[DD-r2SCANH] CH7Ga3O (#2): computed smallest direct gap = 5.031 eV
[M06-SX] Pb6S5Se (C2/m), +0.8% uniaxial strain along [100]: computed smallest direct gap = 0.935 eV
[r2SCAN meta-GGA] Pb4SnS5 (#166), +2.25% shear deformation between [11-20] and [1-100]: computed smallest direct gap = 0.407 eV
[HSE06 hybrid DFT] K3SeO4F (#140): computed smallest direct gap = 6.257 eV
[PBEsol0] antiperovskite Sr3GeO (#62), +1.2% [010] uniaxial strain (remark: doubtful: the k-mesh, or the interpolation on it, may be too coarse): computed smallest direct gap = 1.389 eV
[HSE06+D3] SiSe2 (#72), -1.5% [100] uniaxial strain: computed smallest direct gap = 3.257 eV, hole mass (harmonic mean over directions) = 1.429 m_e
[HSE06+D3(BJ)] Cu4Sb4Se3STe4 (#6), -2% (001) biaxial strain: computed smallest direct gap = 0.947 eV
[DSH] MgLaNO (#29): computed smallest direct gap = 3.061 eV
[GW (G0W0 from PBE)] PbGe3O8 (#12): computed smallest direct gap = 1.504 eV
[DD-r2SCANH] C2H4N2S2 (#14), under 2 GPa: computed smallest direct gap = 4.033 eV
[HSE06 hybrid DFT] MgSn4Te5 (I4/m): computed smallest direct gap = 0.872 eV
[rVV10] C5H6N2O4 (P-1): computed smallest direct gap = 3.093 eV
[HSE06@PBE] Cd6S2Se3Te (#6), -0.8% [001] uniaxial strain: computed smallest direct gap = 1.107 eV
[r2SCANh] PbBi2HfO6 (R3), on the lattice of CaBi2HfO6: computed smallest direct gap = 3.328 eV
[HSE06 hybrid DFT] KSc2NbO6 (#146): computed smallest direct gap = 5.089 eV, median energy of the optical transitions = 9.424 eV
[HSE06 hybrid DFT] BaSrTi2O6 (#123), (001) in-plane biaxial strain of +1.6%, no out-of-plane cell relaxation: computed smallest direct gap = 3.366 eV; vs experiment: BaSrTi2O6 (alloy, Pm-3m): smallest direct gap = 3.96 eV (film, optical transmittance)
[HSE06 hybrid DFT] PbC2O4 (C2/c), on the lattice of SnC2O4: computed smallest direct gap = 4.394 eV
[r2SCAN meta-GGA] TiSi2-type RuAl2, +3.6% [010] uniaxial strain: computed smallest direct gap = 1.313 eV
[HSE06 hybrid DFT] Li3Cu3P2S8 (#1): computed smallest direct gap = 3.143 eV
[HSEsol] C7H8O2Te (#2), -1.5% [010] uniaxial strain: computed smallest direct gap = 2.932 eV
[HSE06 hybrid DFT] SrO2 (#62), -0.8% (001) biaxial strain: computed smallest direct gap = 4.745 eV, median energy of the optical transitions = 11.62 eV
[HSE06 hybrid DFT] SrPbO3 (#74), constrained to the SrPtO3 lattice: computed smallest direct gap = 1.926 eV; vs experiment: unstrained SrPbO3 (Pnma): band gap = 1.76 eV (optical)
[M05] Ba2PdTe (R-3m): computed smallest direct gap = 1.647 eV
[HLE17] α-quartz GeO2: computed smallest direct gap = 4.251 eV; vs experiment: band gap = 6.6 eV (hexagonal, quartz type)
[r2SCAN meta-GGA] ScN (#136), constrained to the GaN lattice: computed smallest direct gap = 1.973 eV; vs experiment: unstrained ScN (rock-salt, Fm-3m): smallest direct gap = 2.1 eV
[r2SCAN-L] LiH3O2 (#12), +1.5% (001) biaxial strain: computed smallest direct gap = 5.325 eV
[r2SCAN meta-GGA] Sc2In3BN6 (#156): computed smallest direct gap = 1.129 eV
[DD-r2SCANH] LaInCdTeSe2 (#6): computed smallest direct gap = 2.194 eV
[HSE06 hybrid DFT] Hg2Cd6S7Se (P3m1), -1% biaxial strain in the (11-20) plane: computed smallest direct gap = 1.298 eV, energy relative to the unstrained cell = 1.520 meV/atom, mean in-plane stress, positive in tension = -0.791 GPa
[evGW0@r2SCAN] Se (#20), under uniaxial strain of +1% in the [100] direction, other dimensions fixed: computed smallest direct gap = 2.252 eV; vs experiment: unstrained Se (P3221): smallest direct gap = 1.95 eV (at an unstated temperature)
[GW (G0W0 from PBE)] C6H6BFO2 (P21/c), -1% biaxial strain in the (010) plane: computed smallest direct gap = 6.412 eV
[HSE06@PBE] LiHTe (#26), (100) in-plane biaxial strain of +2.25%, no out-of-plane cell relaxation: computed smallest direct gap = 2.833 eV